First-principles data

r2SCAN predicts that Ti2Ag2In (space group I4/mmm) has a largest atomic moment of 0.98 μB, a magnetisation of 0.00 T, a size of the spin polarisation at Fermi level of 0.0 % and a lead of parallel spins over the best other order of -16 meV per magnetic atom. r2SCAN gives BiPa2O2 (space group I4/mmm) a largest atomic moment of 0.96 μB, a magnetisation of 0.35 T, a size of the spin polarisation at Fermi level of 100 % and a lead of parallel spins over the best other order of 50 meV per magnetic atom. r2SCAN+rVV10 gives CrCs2Cl6 (space group Fm-3m) (remark: the magnetic order is undecided) a largest atomic moment of 1.96 μB and a magnetisation of 0.00 T. r2SCAN gives Lu2S (space group P-3m1) (remark: the magnetic order is undecided) a largest atomic moment of 0.09 μB, a magnetisation of 0.11 T, a size of the spin polarisation at Fermi level of 26 % and a lead of parallel spins over the best other order of 2 meV per magnetic atom. r2SCAN gives VS3 (space group P21/m) a largest atomic moment of 1.09 μB, a magnetisation of 0.00 T and a lead of parallel spins over the best other order of -33 meV per magnetic atom. PBE gives LaYFe4B4 (space group P4/mmm) a largest atomic moment of 0.70 μB, a magnetisation of 0.00 T, a size of the spin polarisation at Fermi level of 0.0 % and a lead of parallel spins over the best other order of -5 meV per magnetic atom. r2SCAN+rVV10 gives ScLa3Sb3 (space group I4/mmm) (remark: the magnetic order is undecided) a largest atomic moment of 0.69 μB, a magnetisation of 0.00 T, a size of the spin polarisation at Fermi level of 0.0 % and a lead of parallel spins over the best other order of -2 meV per magnetic atom. r2SCAN+rVV10 gives TiPtGa (space group P63/mmc) a largest atomic moment of 0.39 μB, a magnetisation of 0.00 T, a size of the spin polarisation at Fermi level of 0.0 % and a lead of parallel spins over the best other order of -8 meV per magnetic atom. r2SCAN gives ZnRh2Fe (space group Fm-3m) a largest atomic moment of 3.38 μB, a magnetisation of 0.97 T, a size of the spin polarisation at Fermi level of 18 % and a lead of parallel spins over the best other order of 68 meV per magnetic atom. r2SCAN predicts that Li4P (space group P-6m2) has a largest atomic moment of 0.10 μB, a magnetisation of 0.13 T and a size of the spin polarisation at Fermi level of 3 %. r2SCAN predicts that IrNiNa2H6 (space group Fm-3m) (remark: the magnetic order is undecided) has a largest atomic moment of 0.71 μB, a magnetisation of 0.00 T, a size of the spin polarisation at Fermi level of 0.0 % and a lead of parallel spins over the best other order of -2.4 meV per magnetic atom. r2SCAN+U gives GaCrF6 (space group R-3) a largest atomic moment of 2.42 μB, a magnetisation of 0.38 T and a lead of parallel spins over the best other order of 1 meV per magnetic atom. r2SCAN+U gives AgMnIO6 (space group R3) (remark: the magnetic order is undecided) a largest atomic moment of 2.65 μB, a magnetisation of 0.29 T and a lead of parallel spins over the best other order of 0.1 meV per magnetic atom. r2SCAN predicts that B2 zirconium cobalt has a largest atomic moment of 1.50 μB, a magnetisation of 0.35 T and a size of the spin polarisation at Fermi level of 56 %. r2SCAN+rVV10 predicts that Ti2CO (space group R-3m) has a largest atomic moment of 0.93 μB, a magnetisation of 0.00 T, a size of the spin polarisation at Fermi level of 0.0 % and a lead of parallel spins over the best other order of -74.4 meV per magnetic atom. r2SCAN predicts that cubic OsBaO3 has a largest atomic moment of 0.85 μB, a magnetisation of 0.00 T, a size of the spin polarisation at Fermi level of 0.0 % and a lead of parallel spins over the best other order of -7 meV per magnetic atom. r2SCAN predicts that CoVP (space group Pnma) has a largest atomic moment of 1.23 μB, a magnetisation of 0.00 T, a size of the spin polarisation at Fermi level of 0.0 % and a lead of parallel spins over the best other order of -33 meV per magnetic atom. r2SCAN+U gives La2FeAlO6 (space group R-3) a largest atomic moment of 4.00 μB, a magnetisation of 0.00 T and a lead of parallel spins over the best other order of -12 meV per magnetic atom. r2SCAN predicts that Os2MoAl (space group Fm-3m) has a largest atomic moment of 0.38 μB, a magnetisation of 0.00 T, a size of the spin polarisation at Fermi level of 0.0 % and a lead of parallel spins over the best other order of -7 meV per magnetic atom. r2SCAN+U gives NaFeF3 (space group Cc) a largest atomic moment of 3.43 μB, a magnetisation of 0.00 T and a lead of parallel spins over the best other order of -25 meV per magnetic atom. Measurements on NaFeF3 (Pnma) find an ordered moment of 4.242 μB (for Fe, powder neutron diffraction). r2SCAN+U gives Cr5O12 (space group R-3) a largest atomic moment of 2.28 μB, a magnetisation of 0.00 T and a lead of parallel spins over the best other order of -16 meV per magnetic atom. r2SCAN predicts that BeYB (space group P-6m2) has a largest atomic moment of 0.11 μB, a magnetisation of 0.09 T, a size of the spin polarisation at Fermi level of 34 % and a lead of parallel spins over the best other order of 39 meV per magnetic atom. r2SCAN gives Ni2TlSe2 (space group I4/mmm) a largest atomic moment of 0.78 μB, a magnetisation of 0.00 T, a size of the spin polarisation at Fermi level of 0.0 % and a lead of parallel spins over the best other order of -9 meV per magnetic atom. r2SCAN gives Zn2ZrSc (space group Fm-3m) (remark: the magnetic order is undecided) a largest atomic moment of 0.22 μB, a magnetisation of 0.00 T, a size of the spin polarisation at Fermi level of 0.0 % and a lead of parallel spins over the best other order of -3 meV per magnetic atom. r2SCAN+rVV10 gives Zn3Ag2Sc (space group P4/mmm) (remark: the magnetic order is undecided) a largest atomic moment of 0.12 μB, a magnetisation of 0.02 T, a size of the spin polarisation at Fermi level of 28 % and a lead of parallel spins over the best other order of 1 meV per magnetic atom. r2SCAN predicts that bismuth ferrite (BiFeO3) (space group Cc) has a largest atomic moment of 3.63 μB, a magnetisation of 0.00 T and a lead of parallel spins over the best other order of -215 meV per magnetic atom. When BiFeO3 (R3c) is measured, the saturation magnetisation is 0.01488 T (film, 298 K, weak ferromagnetism, maximum field 2387 kA/m). When BiFeO3 (perovskite, R3c) is measured, the ordered moment is 3.7 μB (for Fe, neutron diffraction). r2SCAN predicts that Ce2LiHO3 (space group Immm) (remark: the magnetic order is undecided) has a largest atomic moment of 0.89 μB, a magnetisation of 0.00 T and a lead of parallel spins over the best other order of 0.0 meV per magnetic atom. r2SCAN predicts that SnZnMo2V4 (space group Pmmm) (remark: the magnetic order is undecided) has a largest atomic moment of 1.08 μB, a magnetisation of 0.00 T, a size of the spin polarisation at Fermi level of 0.0 % and a lead of parallel spins over the best other order of -11.6 meV per magnetic atom. r2SCAN+rVV10 predicts that CdY3C (space group Pm-3m) has a largest atomic moment of 0.19 μB, a magnetisation of 0.10 T and a size of the spin polarisation at Fermi level of 76 %. r2SCAN gives VLiPO4 (space group P4122) a largest atomic moment of 2.10 μB, a magnetisation of 0.00 T and a lead of parallel spins over the best other order of -258 meV per magnetic atom. r2SCAN+rVV10 predicts that KMnAs (space group P4/nmm) has a largest atomic moment of 4.06 μB, a magnetisation of 0.00 T and a lead of parallel spins over the best other order of -386 meV per magnetic atom. Experimentally, KMnAs (P4/nmm) has an ordered moment of 4.03 μB (powder, for Mn, 14 K, neutron diffraction). r2SCAN predicts that Li8BaAl (space group R-3m) has a largest atomic moment of 0.19 μB, a magnetisation of 0.00 T, a size of the spin polarisation at Fermi level of 0.0 % and a lead of parallel spins over the best other order of -28.6 meV per magnetic atom.